Computed values

As measured, TiPtSi (Pnma) has a = 6.336, b = 3.802, c = 7.337 Å (powder XRD, on the paper's own axes). With PBE, we obtain for TiPtSi in #62 an a of 6.374 angstrom, a unit cell dimension b of 3.816 angstrom and a unit cell dimension c of 7.397 angstrom.

With PBE+D3(BJ), we obtain for TiSnS4 in P3m1 an a of 3.530 angstrom and a unit cell dimension c of 11.49 angstrom.